Simulation summary

Crystal & Space group & Case & Method & Remark & Result & experimental value \\
\hline
InGa2As2Sb & I-4m2 & - & GGA-PBEsol & - & formation energy -0.2 eV per atom & - \\
CrO3 & Ama2 & -1.2% biaxial strain in the (001) plane & PBE+D3(BJ) & - & longest distance from O to its first shell of neighbours 1.753 Å; strain normal to the (001) plane 0.868 % & - \\
gallium monotelluride (GaTe) & - & sheet, +2.4% in-plane biaxial strain & DFT-LDA & doubtful & mean electron effective mass 0.27 electron masses & - \\
ScInN2 & R-3m & - & SevenNet-l3i5 (machine-learned potential) & - & volume 12 Å³ per atom & - \\
PbCdF4 & P4/mmm & - & GGA-PBE & - & lowest optical phonon at the zone centre (negative if imaginary) 75.22 cm⁻¹; mean electronic relative permittivity 3.158; long-wavelength refractive index (mean over directions) 1.777; birefringence (extraordinary less ordinary index) 0.014 & - \\
B1 carborundum & - & - & r²SCAN & - & volume 8 Å³ per atom & SiC (R3m): volume = 10.33 Å³/atom (diffraction) \\
TaMoSe4 & - & sheet, +1% uniaxial strain in its plane, at right angles to a shortest lattice vector & GGA-PBEsol & - & density of states within about 0.2 eV of the Fermi level 0.606 states/eV per atom; energy relative to the unstrained cell 0.687 meV/atom; uniaxial stress, positive in tension 0.925 N/m & - \\
Pb$_{4}$InCo$_{4}$ & Fmmm & - & GGA-PBE & - & largest spin moment on one atom 0.550 μB & - \\
MgKSb & P4/nmm & - & GGA-PBE & - & lattice constant a 4.842 Å; lattice constant c 8.342 Å; density 3.145 g/cm³; mean distance to the nearest neighbour 3.178 Å; shortest distance from K to its first shell of neighbours 3.644 Å; longest distance from K to its first shell of neighbours 3.797 Å & a = 4.812, c = 8.202 Å (diffraction) \\
GaCuSi & F-43m & - & r²SCAN & - & volume 16 Å³ per atom & - \\
ordered WSe$_{1.5}$S$_{0.5}$ & - & sheet, +2.4% in-plane biaxial strain & GGA-PBE & - & mean distance to the nearest neighbour 2.500 Å; height between the outermost atoms 3.359 Å; shortest distance from W to its first shell of neighbours 2.432 Å; longest distance from W to its first shell of neighbours 2.576 Å & - \\
TiZr3SSe7 & P3m1 & - & DFT-LDA & - & density of states within about 0.4 eV of the Fermi level 0.223 states/eV per atom & - \\
MgZnAl4O8 & F-43m & -0.75% biaxial strain in the (111) plane & CHGNet 0.3.0 (machine-learned potential) & - & volume 10 Å³ per atom & - \\
L12 FePd$_{3}$ & - & - & GGA-PBE & - & lowest optical phonon at the zone centre (negative if imaginary) 125.3 cm⁻¹ & - \\
Cd2SeTe & P-4m2 & - & DFT-LDA & - & formation energy -0.4 eV per atom & - \\
Pb$_{3}$SeO$_{6}$ & P2$_{1}$/m & - & r2SCAN+rVV10 & doubtful: it includes the strain energy of another functional's geometry & formation energy -1.2 eV per atom & - \\
LiFePO4 & Fdd2 & spins alternating (001) planes & HSEsol & - & net magnetic moment 0.0 μB per atom & LiFePO4 (orthorhombic olivine, Pnma): saturation moment per atom = 0.6286 μB (single crystal, in a saturating field, 5 K, pulsed-field magnetization) \\
ordered Sn$_{0.5}$Ge$_{0.25}$Si$_{0.25}$O$_{2}$ & I-4 & - & PBEsol+D3 & - & mean electron effective mass 0.20 electron masses & - \\
ScCuPCl & R3m & in the unit cell of CuScAsCl & vdW-DF & doubtful & density of states within about 0.2 eV of the Fermi level 0.893 states/eV per atom & - \\
Pb2ZrTiO6 & P4/mmm & at 2.5 GPa & DFT-LDA & - & hole mass (harmonic mean over directions) 0.413 m_e & - \\
GeSc$_{2}$Se$_{2}$Te$_{2}$ & R-3m & - & r2SCAN+rVV10 & - & calculated band gap 0.0 eV & - \\
CdO & Fm-3m & - & SCAN & - & density of states within about 0.2 eV of the Fermi level 0.015 states/eV per atom & - \\
Pb2ZrSnO6 & Amm2 & - & GGA-PBEsol & - & formation energy -2.0 eV per atom & - \\
hexagonal zinc monoselenide & - & - & GGA-PBEsol & - & formation energy -0.7 eV per atom & ZnSe (F-43m): formation enthalpy = -163 kJ/mol (298 K) \\